Simulation summary

Task: estimate the DFT (PBE) result for intermetallic TiTa (Cmmm) (remark: without LO-TO splitting).
Answer: highest optical phonon frequency at Γ 172 cm-1

Task: estimate the rVV10 result for SnGeO₂ (P4/nmm) (+0.75% equibiaxial strain in (001)) (remark: without LO-TO splitting).
Answer: highest optical phonon frequency at Γ 499 cm-1

Task: estimate the DFT (PBE) result for the lanthanum lutetium aluminum oxide LaLuAl₂O₆ (R32) (remark: without LO-TO splitting).
Answer: highest optical phonon frequency at Γ 728 cm-1

Measurements on unstrained BaTiO3 (P4mm) find a highest zone-centre phonon of 519 cm⁻¹ (polycrystal, Raman).
Q: What does PET-MAD-S 1.6 (machine-learned potential) give for cubic BaTiO₃ (Pm3̄m) (+1% strain applied along the [110] axis) (remark: without LO-TO splitting)?
A: The highest optical phonon frequency at Γ is 459 cm-1.

Task: estimate the PET-OMAD-S (machine-learned potential) result for the gallium germanide GaGe (F4̄3m) (at the lattice parameters of SnGe) (remark: without LO-TO splitting).
Answer: highest optical phonon frequency at Γ 82 cm-1

Task: estimate the rigid-ion Morse (force field) result for MgZnO2 (R-3m) (+2% uniaxial strain along [1-100]) (remark: without LO-TO splitting).
Answer: highest optical phonon frequency at Γ 699 cm-1

Task: estimate the DFT (PBE) result for a two-dimensional crystal of tungsten molybdenum sulfide WMoS₄ (isotropic in-plane strain of +2%) (remark: without LO-TO splitting).
Answer: highest optical phonon frequency at Γ 437 cm-1

Task: estimate the PBE+D4 result for the indium gallium selenide InGaSe₂ (P6₃mc) (remark: without LO-TO splitting).
Answer: highest optical phonon frequency at Γ 250 cm-1

Task: estimate the MACE-MPA-0 (machine-learned potential) result for CuPt-ordered In₂PAs (remark: without LO-TO splitting).
Answer: highest optical phonon frequency at Γ 290 cm-1

Experimentally, SiC (3C (zinc blende), F-43m) has a highest zone-centre phonon of 797.5 cm⁻¹ (292 K, FTIR reflectance).
Task: estimate the GFN1-xTB (tight binding) result for rock-salt SiC (Fm-3m) (remark: without LO-TO splitting).
Answer: highest optical phonon frequency at Γ 300 cm-1

Q: What does SevenNet-0 (machine-learned potential) give for MgZnFe2F10 (C2) (remark: not the ground state; without LO-TO splitting)?
A: The highest optical phonon frequency at Γ is 588 cm-1.

Task: estimate the DFT (PBEsol) result for MgS3 (P-421m) (remark: without LO-TO splitting).
Answer: highest optical phonon frequency at Γ 444 cm-1